Calculated properties

At the LDA level, a (11-20) slab of La1 Rh1 Sr2 in R3m, rhombohedral (t_film = 10.4 Å) (remark: doubtful: it includes the strain energy of another functional's geometry) shows a γ_surf of 0.6 J m-2.

At the HSE06 level, a (110) slab of Hf3 Lu4 O12 in P-1, triclinic (t_film = 7.8 Å) shows a calculated band gap of 5.2 eV.

At the r2SCAN+SOC level, a (110) slab of Bi1 Li1 in P4/mmm, tetragonal (t_film = 11.8 Å) shows a work function of 3.9 eV.

According to r2SCAN, O1 S2 Sb2 in C2/m, monoclinic has an average distance from Sb to its 3 nearest neighbors of 2.366 angstrom.

At the PBEsol level, a substitutional Ag impurity at the Ni site (AgNi) in Mg1 Ni2 in Fd-3m, cubic (1 in every 16 substituted) shows a cell parameter a of 6.792 angstrom, an average distance from the dopant site to its 6 nearest neighbors of 2.501 angstrom and a ΔV_atom/V_atom of 2.855 %.

At the PBEsol level, SnHg3Mg4S6Te2 in I4mm shows an atomic volume of 23 Å^3/atom.

According to PBEsol, a (100)-oriented film of Pd8 Sb1 Te2 (thickness: approx. 7 Å, indexing: ordered cell, substitution: Se for outermost Te) has a mean nearest-neighbour (NN) spacing of 2.554 angstrom, a distance between the outermost atomic planes of 5.266 angstrom and a minimum distance d_min from a substitution site to any atom in the rest of the slab of 2.430 angstrom.

According to PBEsol, a neutral Cd monovacancy (VCd) in ordered Mg0.75Cd0.25Se in P-43m, cubic (32-atom supercell, elemental reference states) has a defect formation energy of 4.0 eV.

At the HSE06 level, Al3 La2 Si1 Zn4 in C222, orthorhombic shows a near-Fermi-level density of states (DOS, window half-width ≈ 0.4 eV) of 0.229 states/eV per atom.

At the PBEsol level, Nb22 Ta1 Ti1 in C2/m, monoclinic shows an atomic volume of 17 Å^3/atom.

According to r2SCAN, Ruddlesden-Popper Ba2SnO4 in I4/mmm, tetragonal has an atomic volume of 16 Å^3/atom. Measurements on it find a volume of 16.17 Å³/atom (diffraction).

At the r2SCAN+D3(BJ) level, an isolated sheet of S1 Se1 Sn1 in C2/c, monoclinic (2-layer) shows a cleaving energy of 0.3 J m-2.

According to PET-OMat-S (machine-learned potential), C2 S2 Ti3 Zr1 in P3m1, trigonal (remark: without LO-TO splitting) has a highest optical phonon frequency at Γ of 598 cm⁻¹.

At the HSE12s level, a (11-20) slab of Au1 Cu1 Sn2 in R-3, rhombohedral (t_film = 11.0 Å) (remark: doubtful: it includes the strain energy of another functional's geometry) shows a γ_surf of 0.7 J m-2.

At the r2SCAN level, Au3 In1 Sb2 in Cmcm, orthorhombic shows a density of 11.27 g cm⁻³, a mean nearest-neighbour (NN) spacing of 2.830 angstrom, a cell parameter a of 13.18 angstrom, a lattice parameter b of 7.597 angstrom, a lattice parameter c of 5.586 angstrom and an average distance from Sb to its 6 nearest neighbors of 2.900 angstrom.

At the PBEsol+DMFT level, the (100) surface of K2PdS2 in Immm (5.4 Å film) shows a max. long-lived d moment (PM state) of 0.229 μB and a max. instantaneous d moment of 0.736 μB.

According to HSE06, a substitutional B impurity at the Se site (BSe) (site 2 of 2) in ordered ScSe0.75S0.25 in Cmmm, orthorhombic (1 in every 12 substituted) has a near-Fermi-level density of states (DOS, window half-width ≈ 0.4 eV) of 0.356 states/eV per atom.

According to r2SCAN+D3(BJ), a substitutional Cl impurity at the S site (ClS) (site 1 of 7) in Mo2 Nb2 S7 Se1 in P3m1, trigonal (1 in every 21 substituted) has a cell parameter a of 3.261 angstrom, a lattice parameter c of 24.67 angstrom, an average distance from the dopant site to its 3 nearest neighbors of 2.530 angstrom and a ΔV_atom/V_atom of 0.051 %.

According to LDA, a substitutional C impurity at the As site (CAs) in As2 Cu3 Fr3 in R-3m, rhombohedral (1 in every 8 substituted) has a calculated HOMO-LUMO energy gap ΔE_HL of 0.146 eV.

According to r2SCAN, a neutral interstitial H atom (H_{i}) in Cs2 La1 Lu1 S4 in P-3m1, trigonal (32-atom supercell, elemental reference states) has a defect formation energy of 1.8 eV.

At the SevenNet-l3i5 (machine-learned potential) level, a substitutional Ru impurity at the Si site (RuSi) in naquite (FeSi) (1 in every 16 substituted) shows an energy of substitution of 2.2 eV.

At the PBEsol level, a (10-10)-oriented film of As2 Cu1 Zr6 (thickness: approx. 13 Å, indexing: ordered cell, substitution: Ti for outermost Zr) shows a work function of 3.7 eV.

According to WC, Cs6 P2 S1 Se5 in Cm, monoclinic has a m_e* of 0.65 m_0.

At the r2SCAN level, VIrGa in P-62m shows a near-Fermi-level density of states (DOS, window half-width ≈ 0.2 eV) of 0.480 states/eV per atom.